Computed values

Task: estimate the PBEsol result for MgTaIr2 (space group I4/mmm).
Answer: elastic modulus C13 182.5 GPa, elastic modulus C33 375.3 GPa, elastic modulus C44 129.8 GPa, direction-averaged Drude plasma frequency 4.965 eV, ħω_p,ab 1.688 eV and unscreened plasma frequency along c 8.261 eV

Q: What does PBEsol give for CaMgSe2 (space group R-3m)?
A: The elastic modulus C13 is 36.26 GPa, the elastic modulus C33 is 103.0 GPa, the elastic modulus C44 is 39.21 GPa, the ν_H is 0.244, the longitudinal wave speed c_L in a polycrystal is 5.113 km/s and the polycrystalline shear wave velocity is 2.977 km/s.

Q: What does HSE06 give for Ag1 Ru1 Zn2 (space group P4/mmm)?
A: The elastic modulus C13 is 121.7 GPa, the elastic modulus C33 is 194.1 GPa, the elastic modulus C44 is 102.0 GPa, the ν_H is 0.292, the longitudinal wave speed c_L in a polycrystal is 5.001 km/s and the polycrystalline shear wave velocity is 2.711 km/s.

Task: estimate the PBEsol result for ScZnPO (space group P4/nmm).
Answer: elastic modulus C13 46.62 GPa, elastic modulus C33 148.4 GPa, elastic modulus C44 5.81 GPa and ν_H 0.370

Q: What does GAM give for Li1 Sb1 Sr1 (space group P4/nmm)?
A: The elastic modulus C13 is 17.34 GPa, the elastic modulus C33 is 42.46 GPa, the elastic modulus C44 is 22.71 GPa, the ν_H is 0.197, the longitudinal wave speed c_L in a polycrystal is 3.736 km/s and the polycrystalline shear wave velocity is 2.294 km/s.

Task: estimate the PBEsol result for delta′-NbN (space group P63/mmc) (at 2.5 GPa).
Answer: elastic modulus C13 190.5 GPa, elastic modulus C33 677.0 GPa, elastic modulus C44 220.0 GPa, ν_H 0.247, longitudinal wave speed c_L in a polycrystal 8.646 km/s and polycrystalline shear wave velocity 5.014 km/s
When NbN (hexagonal epsilon-NbN, P63/mmc) at ambient pressure is measured, the Poisson's ratio is 0.272 (ceramic, 300 K, ultrasonic interferometry), the longitudinal speed of sound is 8.77 km/s (ceramic, 300 K, ultrasonic interferometry) and the transverse speed of sound is 4.91 km/s (ceramic, 300 K, ultrasonic interferometry).

Task: estimate the optB88-vdW result for Mg2 Y1 (space group I4/mmm).
Answer: elastic modulus C13 29.81 GPa, elastic modulus C33 46.97 GPa, elastic modulus C44 38.46 GPa, ν_H 0.240, longitudinal wave speed c_L in a polycrystal 4.752 km/s and polycrystalline shear wave velocity 2.779 km/s

Q: What does PBEsol give for Ba1 O6 Pt1 S1 (space group P312)?
A: The elastic modulus C13 is 62.97 GPa, the elastic modulus C33 is 154.7 GPa, the elastic modulus C44 is 37.94 GPa, the ν_H is 0.329, the longitudinal wave speed c_L in a polycrystal is 5.358 km/s and the polycrystalline shear wave velocity is 2.703 km/s.

Task: estimate the HSE06 result for Mo1 Ni2 Pt1 (space group I-4m2).
Answer: elastic modulus C13 222.8 GPa, elastic modulus C33 396.4 GPa, elastic modulus C44 138.0 GPa, ν_H 0.332, longitudinal wave speed c_L in a polycrystal 5.565 km/s and polycrystalline shear wave velocity 2.794 km/s

Q: What does HSE06 give for Cl6 Ge1 Na2 Sn1 (space group R3)?
A: The elastic modulus C13 is 2.25 GPa, the elastic modulus C33 is 7.84 GPa, the elastic modulus C44 is 3.75 GPa, the ν_H is 0.232, the longitudinal wave speed c_L in a polycrystal is 2.083 km/s and the polycrystalline shear wave velocity is 1.231 km/s.

Q: What does PBEsol give for Cu2 Sc1 Zr1 (space group P4mm)?
A: The elastic modulus C13 is 87.45 GPa, the elastic modulus C33 is 143.1 GPa, the elastic modulus C44 is 63.80 GPa, the ν_H is 0.310, the longitudinal wave speed c_L in a polycrystal is 5.050 km/s and the polycrystalline shear wave velocity is 2.651 km/s.

Task: estimate the PBEsol result for Al1 Hf2 In1 (space group I-4m2).
Answer: elastic modulus C13 53.40 GPa, elastic modulus C33 210.0 GPa, elastic modulus C44 55.77 GPa, direction-averaged Drude plasma frequency 2.792 eV, ħω_p,ab 2.513 eV and unscreened plasma frequency along c 3.278 eV

Task: estimate the SOGGA result for Ca2 Na1 O1 Sb1 (space group P4/mmm).
Answer: elastic modulus C13 24.54 GPa, elastic modulus C33 110.6 GPa, elastic modulus C44 44.08 GPa, ν_H 0.186, longitudinal wave speed c_L in a polycrystal 5.531 km/s and polycrystalline shear wave velocity 3.434 km/s

Task: estimate the BEEF-vdW result for Co2 Cr1 Te4 (space group P-42m) (remark: not the ground state; doubtful).
Answer: elastic modulus C13 7.97 GPa, elastic modulus C33 17.17 GPa, elastic modulus C44 4.41 GPa, max. atomic spin moment m_s 1.174 μB and ν_H 0.294

Task: estimate the HISS result for RbBrCl2 (space group R-3m).
Answer: elastic modulus C13 5.10 GPa, elastic modulus C33 30.12 GPa, elastic modulus C44 5.29 GPa, ν_H 0.319, longitudinal wave speed c_L in a polycrystal 2.351 km/s and polycrystalline shear wave velocity 1.213 km/s

Q: What does PBEsol give for MgPt2In (space group I4/mmm)?
A: The elastic modulus C13 is 134.4 GPa, the elastic modulus C33 is 219.7 GPa, the elastic modulus C44 is 78.03 GPa, the direction-averaged Drude plasma frequency is 6.806 eV, the ħω_p,ab is 5.417 eV and the unscreened plasma frequency along c is 8.960 eV.

Q: What does PBEsol give for La1 N2 Ti1 (space group R-3m)?
A: The elastic modulus C13 is 150.2 GPa, the elastic modulus C33 is 421.1 GPa, the elastic modulus C44 is 138.1 GPa, the direction-averaged Drude plasma frequency is 5.282 eV, the ħω_p,ab is 5.297 eV and the unscreened plasma frequency along c is 5.253 eV.

Q: What does PBEsol give for WRuNi2 (space group I4/mmm)?
A: The elastic modulus C13 is 218.4 GPa, the elastic modulus C33 is 397.6 GPa, the elastic modulus C44 is 172.4 GPa, the direction-averaged Drude plasma frequency is 4.184 eV, the ħω_p,ab is 4.207 eV and the unscreened plasma frequency along c is 4.136 eV.

Q: What does PBEsol give for In1 W1 Zr2 (space group P4/mmm)?
A: The elastic modulus C13 is 106.1 GPa, the elastic modulus C33 is 147.8 GPa, the elastic modulus C44 is 61.84 GPa, the ν_H is 0.322, the longitudinal wave speed c_L in a polycrystal is 4.498 km/s and the polycrystalline shear wave velocity is 2.303 km/s.

Task: estimate the PBEsol result for Ca1 O6 Sc2 Zr1 (space group R-3).
Answer: elastic modulus C13 74.69 GPa, elastic modulus C33 231.1 GPa, elastic modulus C44 63.28 GPa, ν_H 0.277, longitudinal wave speed c_L in a polycrystal 7.718 km/s and polycrystalline shear wave velocity 4.288 km/s

Q: What does PBEsol give for Ca1 S1 Se1 Y1 (space group R3m)?
A: The elastic modulus C13 is 52.18 GPa, the elastic modulus C33 is 115.7 GPa, the elastic modulus C44 is 63.23 GPa, the ν_H is 0.239, the longitudinal wave speed c_L in a polycrystal is 5.526 km/s and the polycrystalline shear wave velocity is 3.235 km/s.

Q: What does PBEsol give for Br6 In2 Rb1 Y1 (space group R3)?
A: The elastic modulus C13 is 10.66 GPa, the elastic modulus C33 is 11.83 GPa, the elastic modulus C44 is 4.70 GPa, the ν_H is 0.409, the longitudinal wave speed c_L in a polycrystal is 2.070 km/s and the polycrystalline shear wave velocity is 0.812 km/s.

Task: estimate the HSE06 result for Bi1 Ge1 V1 (space group I4mm).
Answer: elastic modulus C13 42.52 GPa, elastic modulus C33 87.28 GPa, elastic modulus C44 32.36 GPa, ν_H 0.275, longitudinal wave speed c_L in a polycrystal 3.805 km/s and polycrystalline shear wave velocity 2.120 km/s

Q: What does PBEsol give for Cd2 Hg1 Mg3 Te6 (space group P3m1)?
A: The elastic modulus C13 is 26.56 GPa, the elastic modulus C33 is 63.02 GPa, the elastic modulus C44 is 10.34 GPa, the ν_H is 0.357, the longitudinal wave speed c_L in a polycrystal is 3.268 km/s and the polycrystalline shear wave velocity is 1.542 km/s.

Task: estimate the PBEsol result for Ti2VNi (space group P4/mmm).
Answer: elastic modulus C13 126.8 GPa, elastic modulus C33 222.0 GPa, elastic modulus C44 71.37 GPa and ν_H 0.369

Q: What does PBEsol give for As1 I6 K2 Tl1 (space group R3)?
A: The elastic modulus C13 is 12.09 GPa, the elastic modulus C33 is 13.07 GPa, the elastic modulus C44 is 8.55 GPa, the ν_H is 0.349, the longitudinal wave speed c_L in a polycrystal is 2.144 km/s and the polycrystalline shear wave velocity is 1.032 km/s.

Q: What does PBEsol give for La2PdCu (space group P4/mmm)?
A: The elastic modulus C13 is 54.82 GPa, the elastic modulus C33 is 80.10 GPa, the elastic modulus C44 is 13.02 GPa, the direction-averaged Drude plasma frequency is 4.996 eV, the ħω_p,ab is 5.099 eV and the unscreened plasma frequency along c is 4.782 eV.

Q: What does PBEsol give for Ba1 In2 (space group P6/mmm)?
A: The elastic modulus C13 is 23.06 GPa, the elastic modulus C33 is 27.36 GPa, the elastic modulus C44 is 19.65 GPa, the ν_H is 0.253, the longitudinal wave speed c_L in a polycrystal is 3.065 km/s and the polycrystalline shear wave velocity is 1.762 km/s.

Task: estimate the PBEsol result for Cd1 Se4 Si1 Tl2 (space group I-42m).
Answer: elastic modulus C13 18.74 GPa, elastic modulus C33 77.15 GPa, elastic modulus C44 9.58 GPa, ν_H 0.328, longitudinal wave speed c_L in a polycrystal 2.613 km/s and polycrystalline shear wave velocity 1.323 km/s

Q: What does HSE06 give for Al3 In1 P3 Sb1 (space group P3m1)?
A: The elastic modulus C13 is 37.50 GPa, the elastic modulus C33 is 154.8 GPa, the elastic modulus C44 is 32.70 GPa, the ν_H is 0.270, the Vickers hardness (empirical model) is 6.030 GPa and the longitudinal wave speed c_L in a polycrystal is 5.955 km/s.

Task: estimate the PBEsol result for La2 Sb1 Se1 (space group R-3m).
Answer: elastic modulus C13 52.84 GPa, elastic modulus C33 89.17 GPa, elastic modulus C44 56.46 GPa, direction-averaged Drude plasma frequency 3.688 eV, ħω_p,ab 3.561 eV and unscreened plasma frequency along c 3.929 eV

Q: What does HSE06 give for Pd2InGa (space group P4/mmm)?
A: The elastic modulus C13 is 117.1 GPa, the elastic modulus C33 is 173.3 GPa, the elastic modulus C44 is 52.15 GPa, the ν_H is 0.369, the longitudinal wave speed c_L in a polycrystal is 4.285 km/s and the polycrystalline shear wave velocity is 1.954 km/s.